Crystal & Symmetry & System & observed & Theory & Remark & Result \\
\hline
CuCa$_2$O$_3$ & Immm & - & - & HSE & - & calculated lowest direct bandgap 3.69 eV \\
Be$_4$B & P4/nmm & - & formation enthalpy -18.8 kcal/mol (298 K) & HSEsol & - & formation energy -0.01 eV atom⁻¹ \\
cubic RbBH$_4$ & F$\bar{4}$3m & using the r²SCAN-relaxed structure & - & AFQMC & in a supercell of 24 atoms, carried to the infinite crystal by the RPA & V/N 13.4 A^3/atom \\
pyrite-type SiP$_2$ & - & - & a = 5.704 Å (cubic pyrite-type, powder X-ray diffraction) & r2SCAN-L & - & lattice parameter a 5.728 Å \\
MoOCl2 & C2/m & - & - & GGA-PBEsol & - & local spin moment on Mo 0.00 μ_B \\
KB$_3$O$_5$ & P2$_1$/c & - & K2B6O10 (phase not stated): formation enthalpy -1107.4 kcal/mol (polycrystal, 298 K, solution calorimetry) & PET-OMATPES (a learned potential that was trained on r2SCAN), at its own relaxed structure and not DFT's & - & formation energy -2.58 eV atom⁻¹ \\
perovskite ScNdO$_3$ & - & - & - & AM05 & - & bulk modulus B$_0$ 168 GPa \\
PbPt & P6$_3$/mmc & - & a = 4.26, c = 5.47 Å (diffraction) & revPBE+D3 & - & lattice parameter a 4.284 Å; c 5.494 Å \\